Computed values

* rhombohedral HfSe₆TaZr in R3: optB88-vdW (remark: doubtful: it includes the strain energy of another functional's geometry) formation energy -1.20 eV per atom
* triclinic C₆H₁₁NO₂ in P1̄, uniaxial strain ε = +0.5% along [010]: r2SCAN+D3(BJ) cell length a 5.049 angstrom, unit-cell edge length b 6.370 angstrom, cell length c 10.79 angstrom, theoretical density 1.414 g/cm³, mean distance to the closest neighbouring atom 1.106 angstrom, shortest O nearest-neighbour distance 1.256 angstrom; vs experimental value: C6H11NO2 (P-1): a = 5.123, b = 6.374, c = 10.931 Å (293 K, X-ray diffraction, on the paper's own axes)
* rhombohedral GaMn₂O₆V in R3: GGA-PBEsol near-Fermi-level density of states (DOS, window half-width ≈ 0.2 eV) 0.398 states/eV per atom, spin polarization P close to the Fermi level 98.26 %, maximum site-projected spin moment 3.935 μB
* monoclinic BiCoHf₃ in P2₁/m: PET-OMat-S (machine-learned potential) formation energy -0.25 eV per atom